Calculated properties

- tetragonal Y5AgTe4 [I4/m, tetragonal]: r2SCAN bulk modulus B_0 61 GPa
- hexagonal Ba4Zn3Ga5 [P-6m2, hexagonal], (10-14)-oriented surface: r2SCAN surface formation energy 0.6 J/m^2
- orthorhombic Sc2HfO5 [Cmc21, orthorhombic]: HSE06 phonon thermal conductivity along a at 300 K from the BTE with HSE06 force constants 14.23 W/m-K, HSE06-BTE κ_l ∥ b at 300 K 10.20 W/m-K, BTE-predicted c-direction phonon thermal conductivity κ_ph at 300 K in HSE06 13.68 W/m-K, mean free path above which phonons carry half of the heat at 300 K (Boltzmann transport, HSE06) 102.5 nm, HSE06-BTE average κ_lat at 300 K with no isotope scattering 12.73 W/m-K, four-phonon scattering fraction for heat-carrying phonons at 300 K (BTE, HSE06) 4.2 %
- tetragonal silver thiogallate: r2SCAN lattice thermal conductivity along the a axis at 300 K from the Boltzmann transport equation with r2SCAN 1.07 W/m-K, b-axis lattice thermal conductivity at 300 K from the Boltzmann transport equation with r2SCAN 1.07 W/m-K, phonon thermal conductivity along the c axis at 300 K from r2SCAN Boltzmann transport calculations 0.94 W/m-K, phonon mean-free-path at a normalised accumulated thermal conductivity of 0.5 at 300 K (Peierls–Boltzmann equation, r²SCAN) 11.8 nm, isotope-pure κ_ph at T = 300 K, averaged over directions (BTE, r2SCAN) 1.03 W/m-K, Γ_4ph/Γ_total of heat-carrying phonons at 300 K (r2SCAN, BTE) 33.3 %; vs observed: thermal conductivity = 1.5 W/(m K) (in the basal plane, 293 K), thermal conductivity = 1.4 W/(m K) (along c, 300 K)
- Ni5SnSe2 [I4/mmm]: PBEsol net spin moment 0.0 μ_B/atom
- hexagonal Nd2RuAl3 [P63/mmc, hexagonal], (21-30)-oriented surface: r2SCAN+rVV10 work function Φ 3.3 eV
- Zr4InC2 [Cmcm]: r2SCAN bulk resistivity at room temperature 40 μΩ-cm
- cubic Ta3CoAl2C [Fd-3m, cubic]: r2SCAN, for the best-conducting or the mean polarisation (remark: above a zero of ε1 at 0.30 eV that is too damped to count) energy of the lowest-lying plasmon mode for the most conducting or the mean polarization 20.34 eV
- cubic Sc3CdN [Pm-3m, cubic], (110)-oriented surface: r2SCAN surface formation energy 1.9 J/m^2
- orthorhombic YFe6Ga6 [Immm, orthorhombic]: r2SCAN calculated electronic band gap 0.0 eV
- trigonal PtAs [P-3m1, trigonal]: r2SCAN, harmonic r2SCAN-calculated lowest optical vibrational frequency at Γ (minus sign for imaginary modes) 93 cm^-1, r2SCAN wavenumber of the highest optical mode at Γ excluding the non-analytical term 249 cm^-1, r2SCAN frequency of the softest cell-doubling mode (imaginary shown as negative) 33 cm^-1, largest-magnitude imaginary frequency in the r2SCAN phonon spectrum (shown as negative, 0 if none) 0 cm^-1, maximum phonon wavenumber at the r2SCAN level 249 cm^-1, first moment of the normalized r2SCAN phonon density of states 157 cm^-1
- orthorhombic ZrPd2Cu [Pmmn, orthorhombic], spin-orbit: if heavy: r2SCAN with the coupling to phonons Sommerfeld constant from r2SCAN with any spin-orbit coupling correction included 4.26 mJ/(mol K²)
- monoclinic KPd2Pb2 [C2/m, monoclinic], (201)-oriented surface: r2SCAN work function Φ 3.5 eV
- orthorhombic hafnium titanate [P21212, orthorhombic]: DD-RSH-CAM with spin-orbit coupling calculated electronic band gap 5.4 eV; vs observed: HfTiO4 (orthorhombic, Pbcn): optical gap = 3.42 eV (film, as deposited, indirect allowed transition, XPS Hf:Ti 0.48:0.52, optical absorption)
- orthorhombic Cu2CdGeTe2S2 [Pmn21, orthorhombic], (120)-oriented surface: r2SCAN surface formation energy 0.2 J/m^2
- Li2Ta4O11 [R-3c], start: r²SCAN: GW (G0W0@r2SCAN) calculated electronic band gap 5.4 eV
- rhombohedral Bi2MgMnO6 [R3, rhombohedral]: r2SCAN+U net spin moment 0.0 μ_B/atom
- α-Bi2O2(SeO3): an optimally tuned hybrid (PBE-based, with a spin-orbit correction) calculated difference between the minimum direct gap and the fundamental gap with the optimally tuned hybrid functional 0.09 eV
- orthorhombic cesium telluride [Pnma, orthorhombic]: G0W0@r2SCAN (with r2SCAN's spin-orbit coupling added) calculated minimum direct band gap (G0W0+SOC) 3.40 eV, lowest direct bandgap relative to the fundamental bandgap (one-shot GW with spin-orbit interaction) 0.00 eV
- orthorhombic Y2TeSe2 [Pnma, orthorhombic]: rev-vdW-DF2 crystallographic density D_x 5.93 g/cc, energy relative to competing phases 1 meV atom⁻¹
- zincospiroffite (Zn2Te3O8): r2SCAN calculated electronic band gap 3.9 eV; vs observed: band gap = 3.75 eV (single crystal, optical absorption)
- monoclinic La5Ge5Si2 [C2/m, monoclinic]: r2SCAN cell volume per atom 25 Å³ per atom
- cubic zirconium oxysulfide, (221)-oriented surface: r2SCAN+rVV10 surface formation energy 1.2 J/m^2
- rhombohedral Y3RuO6 [R-3, rhombohedral], (31-42)-oriented surface: r2SCAN (remark: may be polar) surface formation energy 1.4 J/m^2